DFT results

Ta2B (I4/mcm) / PET-OMat-S (machine-learned potential) / volume: 14 Å³/atom [lab value: volume = 13.56 Å³/atom (diffraction)]